Computed values

Task: estimate the PBEsol result for distrontium iridium tetroxide (#139).
Answer: volume 14 Å^3/atom
In experiments on Sr2IrO4 (I41/acd), the volume is 13.89 Å³/atom (diffraction).

Task: estimate the PBEsol result for Pt$_3$CuNiAl$_3$ (#107).
Answer: volume 14 Å^3/atom

Task: estimate the PBEsol result for In$_5$P$_4$Sb (#82).
Answer: volume 27 Å^3/atom

Task: estimate the r2SCAN result for ZnNbF$_6$ (#71).
Answer: volume 16 Å^3/atom

Task: estimate the r2SCAN result for Co$_8$LiZn$_3$Ge$_4$ (#139).
Answer: volume 11 Å^3/atom

Task: estimate the MACE-MPA-0 (machine-learned potential) result for hcp erbium.
Answer: volume 31 Å^3/atom
In experiments on it, the volume is 30.64 Å³/atom (diffraction).

Q: What does PBEsol give for Rb$_3$K$_3$Cd$_6$AsP$_5$ (#157)?
A: The volume is 28 Å^3/atom.

Q: What does r2SCAN give for tungsten phosphide (#187)?
A: The volume is 14 Å^3/atom.
Measurements on WP (Pnma) find a volume of 14.39 Å³/atom (diffraction).